DFT results

formula	symmetry	case	measured	functional	remark	result
CoCu	Imma	-	-	PET-OMat-S (machine-learned potential)	-	arithmetic mean of the Voigt and Reuss shear moduli 68.32 GPa; Young's modulus E in the Hill approximation 180.8 GPa; maximum phonon frequency at Γ (simulation cell) 281.5 cm-1; total energy with respect to the R-3m-ordered phase 17.23 meV atom⁻¹; Hill-averaged Poisson ratio 0.323; polycrystalline longitudinal sound velocity 5.397 km s⁻¹
SiGe5N8	Pm	+1% biaxial strain in the (001) plane	-	vdW-DF2	-	calculated min. direct gap 2.481 eV
In₆P₅Sb	Cm	+0.5% uniaxial strain along [100]	-	DFT (PBEsol)	-	V/N 26.8 Å³ per atom
Ca₃Hf₃Ge₂C₂	P-4m2	-	-	DFT (r2SCAN)	-	V/N 19.6 Å³ per atom
InGa₂AlO₆	R3	-3% uniaxial strain along [1-100]	-	DFT (r2SCAN)	-	calculated min. direct gap 3.213 eV
SrAl₃Ga	F222	-	-	DFT (PBE)	-	density of electronic states g(E) within roughly 0.4 eV on either side of the Fermi level 0.262 states/eV per atom
In₂Ge₂O₇	Fd-3m	+1% biaxial strain in the (001) plane	unstrained In2Ge2O7 (C2/m): volume 12.54 Å³/atom (diffraction)	DFT-LDA	-	V/N 10.4 Å³ per atom
RhCu5Al6	Pmmm	-	-	MACE-MPA-0 (machine-learned potential)	-	incompressibility 133 GPa
GaAlNP	Pm	+2.25% shear strain between [010] and [100]	-	r2SCAN+D3(BJ)	-	density of electronic states g(E) within roughly 0.2 eV on either side of the Fermi level 0.054 states/eV per atom
zinc blende ZnS	-	+1.2% biaxial strain in the (001) plane	unstrained ZnS (sphalerite, F-43m): band gap 3.54 eV (298 K)	revPBE	-	calculated min. direct gap 2.044 eV
AgCu₃Pd₂Sn₂	R3m	-	-	MACE-MPA-0 (machine-learned potential)	-	V/N 16.0 Å³ per atom
ordered Zr₀.₅Ti₀.₅O₂	Pmn2₁	+1% uniaxial strain along [100]	-	PET-MAD-S 1.6 (machine-learned potential)	-	strain-induced change in total energy 0.862 meV atom⁻¹; tension-positive uniaxial stress 1.467 GPa
ZrTa₂Ge₃	P-3m1	-	-	DFT (PBEsol)	-	mass per unit volume 10.15 g cm⁻³; mean nearest-neighbor separation 2.619 Å; lattice constant a 3.742 Å; c 9.054 Å; ⟨dNN⟩ (Ge site, 6-fold coordination) 2.636 Å
HfSnO₄	P2₁/c	-	-	SevenNet-0 (machine-learned potential)	-	energy per atom referenced to the P-4m2 structure -80.08 meV atom⁻¹
WS2	P63/mmc	+1% uniaxial strain along [11-20]	unstrained WS2 (P63/mmc): volume 17.68 Å³/atom (diffraction)	PET-MAD-S 1.6+D3(BJ) (machine-learned potential)	-	V/N 18.1 Å³ per atom
MoTiN₂	P-6m2	-	-	DFT (PBEsol)	-	softest optical mode frequency at q = 0 (negative if unstable) 180.6 cm-1
VCoSi	F-43m	+3% biaxial strain in the (001) plane	-	DFT (PBEsol)	doubtful	average high-frequency dielectric constant 28.89; static refractive index n(0) averaged over directions 5.375
Ca4GeN4	P21/c	+3% biaxial strain in the (010) plane	-	r2SCAN+D3(BJ)-ATM	-	electron effective mass m* 0.35 m₀
MnCoAs₄	P2/m	-1% biaxial strain in the (001) plane	-	SevenNet-0 (machine-learned potential)	-	V/N 15.6 Å³ per atom
Ge3Hf3N8	P-6	+1% biaxial strain in the (0001) plane	-	PET-OMat-S (machine-learned potential)	-	strain-induced change in total energy 2.421 meV atom⁻¹; mean in-plane stress (negative in compression) 2.591 GPa
Pb₄HfO₆	R-3c	-	-	PBE0@PBE	-	calculated min. direct gap 3.269 eV
TiNiGe	Pnma	+2.4% biaxial strain in the (010) plane	-	BLYP	-	V/N 15.0 Å³ per atom
TiRuO₃	R3c	-1% uniaxial strain along [0001]	-	DFT (PBEsol)	-	V/N 10.0 Å³ per atom
ZrReS4	P-6m2	+1% biaxial strain in the (0001) plane	-	PBE+D3(BJ)	-	lattice constant a 3.413 Å; c 11.74 Å; mass per unit volume 5.690 g cm⁻³; mean nearest-neighbor separation 2.484 Å; minimum distance from Zr to its nearest neighbors 2.544 Å; distance from Zr to its farthest first-shell neighbor 2.544 Å